First-principles data

Compound  Space group  System  Method  Result  expt.
GePb3C3Sn  Pm  -1% biaxial strain in the (100) plane  RPBE  density of states within about 0.2 eV of the Fermi level 0.169 states/eV per atom  -
LuIn2Bi2As  P-6m2  pressurized to 1 GPa  GGA-PBE  density of states within about 0.2 eV of the Fermi level 0.057 states/eV per atom  -
NbSi2C3  I-4m2  -  WC  density of states within about 0.2 eV of the Fermi level 0.431 states/eV per atom  -
SrRuO3  P4/mbm  -  GGA-PBE  density of states within about 0.2 eV of the Fermi level 0.454 states/eV per atom; largest spin moment on one atom 1.068 μB  SrRuO3 (Pnma): ordered moment 1.4 μB (for Ru, neutron powder diffraction)
Au2CuSn  F-43m  pressurized to 1.5 GPa  r²SCAN  density of states within about 0.2 eV of the Fermi level 0.232 states/eV per atom; mean Fermi velocity 10.82 10⁵ m/s  -
W3Mo  P2/m  under biaxial strain of -1.6% in the (100) plane  rev-vdW-DF2  density of states within about 0.2 eV of the Fermi level 0.495 states/eV per atom; mean Fermi velocity 7.460 10⁵ m/s  -
PtPdTe2Se2  Pm  pressurized to 1.5 GPa  r²SCAN  density of states within about 0.2 eV of the Fermi level 0.387 states/eV per atom  -
Pt2Ni2SiGe3  Pm  under biaxial strain of +1.5% in the (010) plane  WC  density of states within about 0.2 eV of the Fermi level 0.322 states/eV per atom  -